Calculated properties

compound	symmetry	case	functional	remark	result	measured
intermetallic Sc4Pt3In	R-3m	-	PET-OMat-S (machine-learned potential)	without LO-TO splitting	top zone-centre optical mode 234 cm-1	-
titanium molybdenum carbide (Ti3MoC4)	R-3m	-	BEEF-vdW	-	formation energy from the elements -0.7 eV per atom	-
rock-salt mercury telluride	Fm-3m	2 GPa	HSE06	-	average DOS within approximately ±0.2 eV of the Fermi level 0.456 states/eV per atom; avg. Fermi velocity vF 9.432 10⁵ m/s	-
FePt3	P4/mmm	-	PET-OMat-S (machine-learned potential)	not the ground state	formation energy from the elements -0.2 eV per atom	FePt3 (Pm-3m): formation enthalpy -82.6 kJ/mol (give or take 0.024)
Nb2Co7	C2/m	-	mBEEF	-	computed bandgap 0.0 eV	-
HgInPTe	R3m	-	RPA@r2SCAN	-	formation energy from the elements -0.2 eV per atom	-
strontium calcium copper oxide (SrCaCu4O4)	I-4m2	strained +2.25% in shear between [100] and [001]	LDA	doubtful: the cells may differ in a second way, such as a distortion that only some of them made, so their differences needn't come from the stated change	hole conductivity effective mass (directional harmonic mean) 0.691 mₑ	-
CrB-type manganese monoboride	-	biaxially strained by +1.6% in the (010) plane	HSE06	-	magnetic moment 1.3 μ_B/atom	unstrained MnB (Cmcm): saturation moment per atom 0.77 μB (10 K, vibrating-sample magnetometry)